Calculated properties

Ni3AgSn2Sb [Cm], -1.5% biaxial strain in the (100) plane
functional: r2SCAN meta-GGA
a: 12.27 Å
b-axis length: 4.062 Å
length of lattice vector c: 4.977 Å
density: 8.940 g/cc
average nearest-neighbour interatomic distance: 2.525 Å
d_min(Ni–first shell): 2.485 Å

silver gallium sulfide AgGaS2 [#156]
functional: MACE-MPA-0 (machine-learned potential)
volume per atom: 19.5 A^3/atom
measured: AgGaS2 (I-42d): volume = 21.30 Å³/atom (diffraction)